First-principles data

SiO2 (P212121) by DFT (r2SCAN) -> average volume per atom 15.0 Å^3/atom; vs measured: SiO2 (P3221): volume 12.55 Å³/atom (diffraction)